Calculated properties

## MgBaI₄ (space group #62)
r2SCAN+rVV10 results
atomic volume: 44.3 Å³ per atom

## BeThB₃ (space group #127)
DFT (r2SCAN) results
atomic volume: 12.0 Å³ per atom

## Ti₂CrMn₂O₈ (space group #1)
r2SCAN+U results
atomic volume: 10.5 Å³ per atom

## In₄LaRbI₈ (space group #82)
r2SCAN+rVV10 results
atomic volume: 39.2 Å³ per atom

## CuCsO (space group #63)
r2SCAN+U results
atomic volume: 26.0 Å³ per atom
lab value: volume = 25.60 Å³/atom (diffraction)

## Na₂Mg₂AlP₃O₁₂ (space group #45)
DFT (r2SCAN) results
atomic volume: 9.9 Å³ per atom

## MgK₂Te₄ (space group #122)
r2SCAN+rVV10 results
atomic volume: 39.5 Å³ per atom

## AlNa₄K₂O₃ (space group #2)
DFT (r2SCAN) results
atomic volume: 30.7 Å³ per atom